Formula & Symmetry & Case & Functional & Remark & Result & experiment \\
\hline
Na2La2Sb2O & Imm2 & (100) surface, 11.7 Å film & PBE & - & surface energy γ 0.55 J m-2 & - \\
ordered Ge0.5Si0.5O2(001) & P21, #4 & 7.0-Å-thick slab & PBEsol+D3 & - & theoretical smallest direct gap 3.174 eV & - \\
NdAlO3 & R-3c & - & PBEsol & - & a-axis lattice constant 5.300 Å; c 12.85 Å; density 6.987 g/cm3; average nearest-neighbour interatomic distance 1.986 Å; average distance d_avg from Al to the 6 nearest atoms 1.887 Å & a = 5.319, c = 12.91 Å (rhombohedral, hexagonal cell), density = 6.89 g/cm³ (perovskite, from unit-cell volume) \\
marcasite FeTe2 & Pnnm, #58 & arsenic on the tellurium site, 1/16 substitution & r2SCAN & - & a-axis lattice constant 5.248 Å; b 6.215 Å; c 3.823 Å; ⟨d⟩ from the doped site to its 3 NNs 2.476 Å; lattice volume change on a per-atom basis -1.911 % & - \\
Hf3ZrO8 & P-42m & neutral Hf interstitial, 24-atom cell & HSE06 & - & theoretical widest band gap in the vicinity of the Fermi level 3.039 eV; theoretical occupied-unoccupied gap 1.660 eV & - \\
chalcopyrite AgGaSe2 & I-42d & (110) surface, 6.3 Å film & HSE06@PBE & - & electron affinity (EA) 4.18 eV & - \\
SbBr3 & R-3 & Pb substituting for Sb, 1 in 8 & r2SCAN+D3(BJ) & - & substitutional energy 0.04 eV & - \\
CuPt-ordered In0.5Ga0.5P(11-20) & R3m, #160 & 4.0-Å-thick slab & PBEsol & - & valence band maximum below the vacuum level 5.52 eV & - \\
phenacite-type Ge3N4 & - & oxygen on the nitrogen site (site 1 of 2), 1/16 substitution & PBEsol & - & theoretical widest band gap in the vicinity of the Fermi level 1.518 eV; theoretical occupied-unoccupied gap 0.000 eV & - \\
InBTeF4(110) & F-43m, #216 & 13.6-Å-thick slab & PET-MAD-S 1.6 (machine-learned potential) & doubtful: the cells may differ in a second way, such as a distortion that only some of them made, so their differences needn't come from the stated change & surface energy γ -0.58 J m-2 & - \\
Ti2CO & R-3m & (10-10) surface, 5.2 Å film & PBEsol & - & DOS near E_F (about ±0.2 eV) 0.610 states/eV per atom & - \\
1T-NiTe2(10-10) & P-3m1, #164 & 16.6-Å-thick slab & WC & - & workfunction 4.75 eV & NiTe2 (P-3m1): work function = 4.5 eV (single crystal, (0001) face, 300 K, low-energy cutoff in two-photon photoemission) \\
VMn intermetallic & Pm-3m, #221 & (110) surface plane, 4.0-Å-thick slab & PBE & doubtful & workfunction 4.32 eV & - \\
BP & P63/mmc & sheet, 3 layers & HSE06 & - & theoretical bandgap energy 0.55 eV & bulk BP (F-43m): band gap = 2.0 eV (300 K) \\
CrGeTe2(10-10) & P-3m1, #164 & 7.2-Å-thick slab & LDA & - & net magnetic moment μ 0.99 μB per atom & - \\
alpha-CdSO4(100) & - & 9.8-Å-thick slab & PBEsol & - & surface energy γ 0.39 J m-2 & - \\
sodium scandium fluoride NaScF4 & R-3m, #166 & - & PBE & - & theoretical bandgap energy 6.10 eV & - \\
Mg2GeSiO6 & R3, #146 & aluminum on the silicon site, 1/4 substitution & r2SCAN & doubtful: the cells may be in different spin or electronic states, so their differences needn't come from the stated change & net spin magnetisation per cell 0.000 μB; maximum spin magnetic moment on a single atom 0.000 μB & - \\
Ru & Fm-3m & (111) surface, 4.4 Å film & PBEsol & - & DOS near E_F (about ±0.2 eV) 1.400 states/eV per atom & - \\
ordered Ga0.5Al0.5N(100) & Pmn21, #31 & 7.9-Å-thick slab & PBE & - & average nearest-neighbour interatomic distance 1.868 Å; slab thickness d between the centres of the outermost atoms 6.446 Å; minimum atomic pair distance r_min 1.795 Å & - \\
platinum nickel germanide PtNiGe2 & P21/m, #11 & (010) surface plane, 7.2-Å-thick slab & PBE & - & DOS near E_F (about ±0.2 eV) 0.516 states/eV per atom & - \\
MgZn2Al2Si3N8 & Pm, #6 & - & r2SCAN & - & directionally averaged hole effective mass (harmonic mean) 0.993 m0 & - \\
CdHgSSe & P3m1 & - & LDA & doubtful & G_VRH 14.74 GPa; Young's modulus E in the Hill approximation 41.05 GPa; elastic stiffness coefficient c11 82.90 GPa; elastic stiffness coefficient c12 57.03 GPa; elastic stiffness coefficient c13 48.10 GPa; elastic stiffness coefficient c33 97.70 GPa & - \\
In4Ga3AlN8 & Cm & - & HSE06 & - & theoretical widest band gap in the vicinity of the Fermi level 1.701 eV; theoretical occupied-unoccupied gap 1.701 eV & - \\
BeZnSe2 & R3m & neutral Zn vacancy, 28-atom cell & r2SCAN & doubtful & net spin magnetisation per cell 0.154 μB; maximum spin magnetic moment on a single atom 0.060 μB & - \\
K2SnGeSb2 & P3m1, #156 & - & r2SCAN & - & a-axis lattice constant 4.292 Å; c 25.97 Å & - \\
Ga2AlPAs2 & Imm2, #44 & - & HSE06@PBE & - & theoretical widest band gap in the vicinity of the Fermi level 1.813 eV; theoretical occupied-unoccupied gap 1.813 eV & - \\
layered LiNbO2 & - & neutral oxygen monovacancy, 32-atom supercell & HSE06@PBE & - & theoretical widest band gap in the vicinity of the Fermi level 1.800 eV; theoretical occupied-unoccupied gap 1.800 eV & - \\
bismuth aluminum sulfide BiAlS3 & P3m1, #156 & free-standing 2D crystal, layer number N = 1 & PBE+D4 & - & cleavage energy 0.33 J m-2 & - \\
ordered In1.5Ga0.5O3 & R3, #146 & neutral gallium-on-indium antisite (site 2 of 3), 40-atom host supercell, chemical potentials taken from the elemental phases & PET-OMAD-S (machine-learned potential) & - & E_form -0.51 eV & - \\
α-cristobalite SiO2 & - & - & PBE & - & volume 15.2 A^3/atom & volume = 14.36 Å³/atom (301 K, diffraction) \\
yttrium manganese aluminum antimonide Y2Mn2AlSb & Amm2, #38 & (010) surface plane, 7.9-Å-thick slab & r2SCAN & doubtful: it includes the strain energy of another functional's geometry & surface energy γ 1.37 J m-2 & - \\